DFT results

Compound & Space group & Case & Functional & Remark & Result & experimental value \\
\hline
PtZrSnSe$_6$ & P312, #149 & at the lattice parameters of HfZrSnSe$_6$ & PBEsol0 & - & computed band gap 1.6 eV & - \\
K$_2$NaBi & P6$_3$/mmc, #194 & - & HSE & - & bulk modulus 14 GPa & - \\
CuZnGaSe$_3$ & Cm, #8 & Cm atomic arrangement with 57% mixed pairs & GGA-PBEsol & - & formation energy -0.5 eV per atom & - \\
ZrSe$_3$ & Cmcm, #63 & under 2 GPa pressure & SCAN+rVV10 & - & computed band gap 0.3 eV & ZrSe3 (ZrSe3 type, P21/m) at ambient pressure: optical gap = 1.2 eV (optical absorption) \\
Na$_2$GaH$_5$ & P4/mmm, #123 & - & PET-OMAD-S (machine-learned potential) & doubtful: the cell is unstable against strain in DFT & elastic constant C11 42.07 GPa; elastic constant C12 1.17 GPa; elastic constant C13 12.81 GPa; elastic constant C33 78.02 GPa; elastic constant C44 2.94 GPa & - \\
Rh3Ag2In & P4/mmm & - & SevenNet-0 (machine-learned potential) & - & bulk modulus 163 GPa & - \\
Ta2MoRe & Fm-3m & - & GGA-PBEsol & - & computed band gap 0.0 eV & - \\
InSiO$_3$ & P$\bar{3}$1m, #162 & -3% [1$\bar{1}$00] uniaxial strain & mBJ & - & electron effective mass 0.46 electron masses & - \\
Co$_2$Ru$_4$Ni$_6$Cu$_3$ & C2/m, #12 & -2.25% [010] uniaxial strain, lateral dimensions fixed & HSE12 & doubtful: the cell isn't fully relaxed & computed band gap 0.0 eV & - \\
Sr$_2$Mg$_2$ZnAu$_3$Ga$_4$ & Cm, #8 & - & DFT-LDA & doubtful & density of states within about 0.4 eV of the Fermi level 0.357 states/eV per atom & - \\
HgTe & P4$_2$/mnm, #136 & - & GGA-PBEsol & - & volume 37 Å³ per atom & HgTe (F-43m): volume = 33.85 Å³/atom (diffraction) \\
SiGeS4 & I-4 & -1% biaxial strain in the (100) plane & GGA-PBEsol & - & electron effective mass 0.74 electron masses & - \\
VTiNbS$_6$ & Cm, #8 & -1.5% [010] uniaxial strain & rev-vdW-DF2 & - & magnetic moment 0.2 μB per atom & - \\
HfTiTa$_2$Si$_4$ & Pmmm, #47 & - & GGA-PBEsol & - & formation energy -0.4 eV per atom & - \\
KAgO2 & Pmmm & -3% biaxial strain in the (001) plane, other dimensions held & WC & - & computed smallest direct gap 1.376 eV & - \\
ordered Ga$_{0.5}$In$_{0.5}$S & R$\bar{3}$m, #166 & - & HSE & doubtful: it includes the strain energy of another functional's geometry & formation energy -0.4 eV per atom & - \\